How well do first-principles methods describe AsPO5 (P212121)?

Volume. Calculations give 11.14 Å³/atom with r2SCAN+rVV10, 11.27 Å³/atom with HSE06 hybrid DFT and 11.26 Å³/atom with r2SCAN meta-GGA. Measurements give 11.14 Å³/atom (diffraction).